- Hf2Au (space group I4/mmm), r2SCAN structure: r2SCAN + spin-orbit coupling + Boltzmann transport with a constant mean free path (remark: the same calculation in r2SCAN missed its lab check) normal Hall coefficient at 295 K (low field along a, negative for n-type conduction) 7.74 ×10⁻¹⁰ m³/C, weak-field ordinary Hall constant at 295 K for a c-axis field (positive if hole-like) 2.71 ×10⁻¹⁰ m³/C, ordinary Hall coefficient R<sub>0</sub> in the weak-field limit at 295 K, averaged over directions (negative for electron-like carriers) 6.06 ×10⁻¹⁰ m³/C
- H_O (one H on an O site) in amorphous In-Ga-Zn oxide with In:Ga:Zn = 2:1:2, total charge 0, r(H–Ga) = 1.66 Å, r(H–Zn) = 1.68 Å, r(H···O) = 2.79 Å to the nearest O: r²SCAN (remark: a learned potential made the glass) Bader atomic charge of H -0.47 e
- Cu(H<sub>2</sub>O)<sub>4</sub>+ + CH<sub>5</sub>N = Cu(CH<sub>5</sub>N)(H<sub>2</sub>O)<sub>3</sub>+ + H<sub>2</sub>O (aqueous), ligand, in any protonation state: methylamine: ωB97M-V/SMD//B3LYP-D4 with 12 explicit outer waters (remark: this method missed its lab check; the method's mean absolute error on like measurements is 1.8 log units) log stability constant (log₁₀ K) at 25 °C 6.1, standard Gibbs energy of reaction (Δ<sub>r</sub>G°) at 25 °C -34.7 kJ/mol
- amorphous In-Ga-Zn-O (In:Ga:Zn = 1:2:1), O atom (bonded to 1 In, 1 Ga and 1 Zn; 3.73 Å from the defect) at interstitial H (charge +1; as a hydroxyl; nearest metals Ga at 2.4 Å, Ga at 2.4 Å, Zn at 2.4 Å, Ga at 2.7 Å and Zn at 2.8 Å): LAK on r2SCAN geometries (remark: such values missed their lab check; a learned potential made the glass) ¹⁷O C_Q 5.21 MHz
- clean W(110) surface, Zr atom (in C8H23N4Zr; bonded to H and 4 N, and to 2 W of the surface) of reacted Zr(NMe2)4 (split into C8H23N4Zr (on W) and H (on W)), θ = 0.88 nm⁻²: PBEsol ΔSCF on r2SCAN+rVV10 geometries (remark: not checked against measurements; other products may be lower; less sure for a transition metal in a compound) core-level Zr 3d5/2 binding-energy shift (relative to Zr bonded to 4 N in gaseous Zr(NMe2)4, after adding the adsorbate-free surface's work function) -0.12 eV
- initially clean Mo(110) after adsorption of 10.7 N atoms per nm², reaction N(g) → N(surface), 0.84 nm² supercell: RPBE//r2SCAN+rVV10 (remark: r2SCAN+rVV10 missed its lab check; a rebuilt layer, which a real surface needn't reach) average reaction energy from zero to this coverage -6.08 eV
- gaseous W(CO)2(N2), name: dicarbonyl(dinitrogen)tungsten: ωB97M-V without VV10//ωB97X-D3(BJ) magnitude of the dipole moment 6.37 D
- polar o-HfO<sub>2</sub> with 6.25% of the cations replaced by Ca and 3.12% of the O sites left vacant as compensation, fully relaxed, one Hf<sub>30</sub>Ca<sub>2</sub>O<sub>62</sub> SQS, lowest unconstrained polarization switching pathway found for 32 f.u.: LDA (remark: not checked against measurements) energy barrier to polarisation reversal, ΔE<sub>b</sub> 26.5 meV per formula unit
- one Pd atom on free-standing monolayer 1T-PtSe2 with one Pt vacancy: HSE06+rVV10 on r2SCAN+rVV10 geometries (remark: the same calculation in r2SCAN+rVV10 missed its lab check; a much deeper state that heals the lattice may be missing) −ΔE<sub>ads</sub> at the most stable site, relative to the free atom 4.39 eV, lowest-energy-site energy with respect to an adatom on the pristine monolayer -2.19 eV
- HfZrO<sub>4</sub> (space group Pc), Mg–H defect pair (Mg<sub>Hf</sub>–H<sub>i</sub>), polar orthorhombic phase, alternating Hf/Zr (001) layers, charge state -1: r²SCAN (remark: such values missed their lab check, which had only other elements) initial-state shift in Zr 3d core-electron binding energy (ΔCEBE) from its perfect-crystal value, for a single atom 3.1 Å from the defect center -0.07 eV, initial-state shift in Hf 4f core-electron binding energy (ΔCEBE) from its perfect-crystal value, for a single atom 3.1 Å from the defect center -0.26 eV, initial-state shift in Zr 3d core-electron binding energy (ΔCEBE) from its perfect-crystal value, for a single atom 3.2 Å from the defect center -0.33 eV, initial-state shift in Hf 4f core-electron binding energy (ΔCEBE) from its perfect-crystal value, for a single atom 3.2 Å from the defect center -0.02 eV
- monoclinic HfO<sub>2</sub>, Hf-site Mg (Mg<sub>Hf</sub>), overall spin moment 0 μB when the defect charge is 0, 1 μB when it is -1: DD-r2SCAN + one-dimensional multiphonon theory with HSE06 coupling (remark: one charge is never the lowest (negative U); the carrier changes its orbital on the way; one vibration describes it poorly; the host also self-traps holes; other routes probably dominate; such values missed their lab check badly, and real capture can be far faster) hole trapping cross-section at 300 K, direct multiphonon mechanism, trap charge -1 before capture 1.6e-21 cm²
- a shorted capacitor of polar (Pca21) Hf0.5Zr0.5O2 (001) between Si-ended CoSi2(001) electrodes, 6 cation planes thick, ordered alloy, fluorite-type CoSi2 strained to fit the film, abrupt single-domain model, polarization counted from cubic fluorite: LDA on r2SCAN+rVV10 geometries (remark: the same calculation in HSE06 missed its lab check; the electrode is strained by up to 5.1%; the film is so thin that its interfaces distort its middle) electron barrier Φ<sub>e</sub> at the interface with negative bound polarization charge 1.23 eV, φ<sub>Bn</sub> at the interface where P points from the film into the electrode 1.18 eV, hole barrier Φ<sub>h</sub> at the interface with negative bound polarization charge 2.81 eV, E<sub>F</sub> − E<sub>V</sub> at the interface that the polarisation points towards 2.86 eV
- amorphous Ga-Zn mixed oxide with a molar Ga-to-Zn ratio of 1:1, O atom (bonded to 1 Ga and 2 Zn; 2.37 Å from the defect) at an O vacancy holding one H (charge +1; as H on metal; the missing O was bonded to 2 Ga and 2 Zn; nearest metals Zn at 1.8 Å, Zn at 2.0 Å, Ga at 2.5 Å, Zn at 3.0 Å and Ga at 3.0 Å): r²SCAN (remark: not checked against measurements; a learned potential made the glass; without the cell's charged background, about 0.2 eV higher per unit of positive charge; with the core hole its sign may differ) O 1s binding energy shift in the initial-state approximation, relative to the O mean in the pristine film -0.20 eV, O 1s binding energy shift in the initial-state approximation, relative to the same atom without the defect 0.21 eV
- a-InGaZnO<sub>4</sub> (cooling rate 3 K/ps), O atom (bonded to 1 In, 1 Ga and 1 Zn; 2.39 Å from the defect) at an O vacancy holding one H (charge -1; as H on metal; the missing O was bonded to 2 Ga and 2 Zn; nearest metals Zn at 1.3 Å, Zn at 1.6 Å, Ga at 2.3 Å, In at 2.8 Å and Ga at 3.2 Å): r²SCAN (remark: not checked against measurements; a learned potential made the glass; it may ionize in a larger cell; metals trap two of the electrons, and in HSE06 such forms are almost never as stable as charge +1; without the cell's charged background, about 0.2 eV higher per unit of positive charge; with the core hole its sign may differ) O 1s binding energy shift in the initial-state approximation, relative to the O mean in the pristine film 0.29 eV, O 1s binding energy shift in the initial-state approximation, relative to the same atom without the defect 0.30 eV
- hafnium–iridium neutral-atom pair in isolation, vs. E<sub>cm</sub>, classical scattering on the repulsive part of V(r), lowest state found: scalar-relativistic LDA (remark: not checked against measurements) σ<sub>m</sub> at 100 eV 4.95 Å², σ<sub>m</sub> at 300 eV 3.45 Å², σ<sub>m</sub> at 1000 eV 2.13 Å², σ<sub>m</sub> at 3000 eV 1.27 Å²
- the gas-phase abstraction Ir(MeCp)(cod) + CH3 → Ir(cyclo[C(CH2)CHCHCHCH])(cod) + CH4, cod: 1,5-cyclooctadiene: PBE0-D3(BJ)//ωB97X-D3(BJ) (remark: the same calculation in ωB97M-V missed its lab check on transition metals' reaction enthalpies) molar reaction enthalpy Δ<sub>r</sub>H at T = 298 K -57.6 kJ/mol
- gas-phase dissociative ionization e⁻ + TaF5(NMe3) → TaF5⁺ + NMe3 + 2 e⁻: r2SCAN-D4//ωB97X-D3(BJ) (remark: not checked against measurements) thermodynamic energy threshold E<sub>thr</sub> at 0 K 14.70 eV
- the reaction CH3CHNCH3* → CH3CNCH3* + H* on Al/Rh-terminated RhAl(110): RPBE//rev-vdW-DF2 activation energy from the adsorbed reactant 0.21 eV, transition-state level on the energy profile, with the gas-phase reactant as zero 0.26 eV
- Cu<sub>2</sub>O(100) surface bearing 5.6 bridging OH groups per nm², representing the native oxide of copper, reaction [C4H9O3P]H* + MoCl5 → [C4H9O3P]MoCl4* + HCl at a full inhibitor layer of butylphosphonic acid (bound by BuPO3H2 + OH* → PC4H10O3* + H2O; 5.6 per nm²), 1.43 nm² surface unit cell, gas-phase pressure of 10 Pa: transition-state theory on optB88-vdW//r2SCAN+rVV10 (remark: not checked against measurements; from a constrained structure, not a true saddle; the adsorbed precursor is ionized, so this holds only at about one per cell; the final products' energy is unknown; with estimated vibrations) log10 of net reaction events per site per second at 250 °C, disregarding competing reactions -40.8, log10 of net reaction events per site per second at 400 °C, disregarding competing reactions -31.6, log10 of net reaction events per site per second at 550 °C, disregarding competing reactions -25.8
- the aqueous oxidation of the Si-Si bond of Si(SiH3)(OH)2-SiH3 (a cluster model of silicon) by HO2⁻, 3 further explicit waters, etchant at 1 mol/L, multistep oxidation: ωB97M-V/C-PCM//B3LYP-D4 (remark: this method missed its lab check; the change with temperature is unreliable) log10 of the pseudo-first-order Eyring rate constant per bond in s⁻¹ at 80 °C and 1 mol/L etchant 8.3
- cubic TiC, V<sub>C</sub>-mediated N<sub>C</sub> diffusion, path: the lowest for long-range travel: RPBE (remark: not checked against measurements) migration barrier E<sub>m</sub> 3.45 eV
- β-Si<sub>3</sub>N<sub>4</sub>, Si-site Mn (Mn<sub>Si</sub>), charge +1, spin 1, about Cs symmetry, nucleus: N with 1 Mn at 1.77 Å and 2 Si at 1.77 Å, 1.77 Å from the atom with the most spin: DD-PBE0 on HSE06 geometries ¹⁴N isotropic hyperfine coupling constant -5.45 MHz, ¹⁴N anisotropic hyperfine constant b (A∥ = a + 2b) -1.65 MHz, e²Qq/h (¹⁴N) -1.57 MHz, spin density integrated over the atom's Voronoi cell -0.002 electrons
- clean Rh(111) surface, C atom (bonded to 3 H and Al) of intact adsorbed AlMe3, θ = 1.01 nm⁻²: r2SCAN+rVV10 C–H bond length 1.09 Å, C–Al bond length 1.95 Å, height above the topmost non-hydrogen atom of the adsorbate-free surface 3.7 Å
- fluorite-type CoSi<sub>2</sub>, V<sub>Co</sub>-mediated Nb<sub>Co</sub> diffusion, path: the lowest for long-range travel: r²SCAN (remark: a rival form or path lies close; not checked against measurements) lowest principal value of the migration dipole tensor, P<sub>saddle</sub> − ⟨P<sub>ground</sub>⟩ with the ground state averaged over its orientations (positive when it dilates the lattice) -2.1 eV, intermediate principal value of the saddle-point elastic dipole tensor relative to the orientation-averaged ground state (positive = expansive) 8.7 eV, largest eigenvalue of ΔP<sub>ij</sub> = P<sub>ij</sub>(saddle) − ⟨P<sub>ij</sub>(ground state)⟩ averaged over orientations (positive for lattice expansion) 16.9 eV
- Lu5Au2Te2 (space group Cmce), axes b < c < a: r²SCAN (remark: without dispersion, so weakly bound layers or chains may lie too far apart) lattice constant a 15.095 Å, lattice constant b 7.797 Å, unit-cell parameter c 7.808 Å; vs measured: a = 15.056, b = 7.749, c = 7.755 Å (293 K, diffraction, on the paper's own axes)
- polar o-HfO<sub>2</sub> with 6.25% of the cations replaced by Si, epitaxially strained to the (111) plane of the polar phase at +1% biaxial strain, in its own lowest-energy orientation, single Hf<sub>30</sub>Si<sub>2</sub>O<sub>64</sub> SQS: PBEsol (remark: not checked against measurements) calculated bandgap energy (counting any defect levels) 4.32 eV
- the gas-phase abstraction Si(CH3)3(N(CH3)2) + H → Si(CH2)(CH3)2(N(CH3)2) + H2: ωB97X-D3(BJ) reaction entropy ΔS<sub>r</sub> (298 K, 1 bar) 23.6 J/(mol K), vibrational zero-point term in Δ<sub>r</sub>H -9.3 kJ/mol
- gas-phase reaction RuH2(PF3)4 + NH3 → RuH(NH2)(PF3)4 + H2: r2SCAN-D4//PBE0-D3(BJ) (remark: not checked against measurements; a species has a lower, rearranged form) ΔH(298 K) of reaction 174.2 kJ/mol
- dissociation of adsorbed CH<sub>2</sub>N into adsorbed CH<sub>2</sub> and N on Hf/N-terminated HfN(100): optB88-vdW//rev-vdW-DF2 (remark: not checked against measurements; the program warned about an electronic state) Δ<sub>r</sub>E for separately adsorbed species 0.97 eV
- [Pd(OH)<sub>2</sub>(H<sub>2</sub>O)<sub>2</sub>] = [Pd(OH)<sub>3</sub>(H<sub>2</sub>O)]⁻ + H⁺ in aqueous solution: r2SCAN-D4/SMD//B3LYP-D4 with no outer waters and a literature proton hydration energy (remark: the same calculation in ωB97M-V/SMD missed its lab check; the method's mean absolute error on like measurements is 4.0 log units) −log K<sub>a</sub> at 25 °C 9.9
- gaseous WCl5, name: tungsten pentachloride: ωB97M-V without VV10//ωB97X-D3(BJ) magnitude of the dipole moment 0.76 D
- gas-phase reaction Zn(OEt)2 → Zn(OEt) + OEt: a collision-limit estimate on ωB97M(2)//PBE0-D3(BJ) (remark: not checked against measurements) log10 of an upper bound on the high-pressure rate constant in s⁻¹ at 200 °C -19.0, log10 of an upper bound on the high-pressure rate constant in s⁻¹ at 300 °C -12.2, log10 of an upper bound on the high-pressure rate constant in s⁻¹ at 400 °C -7.3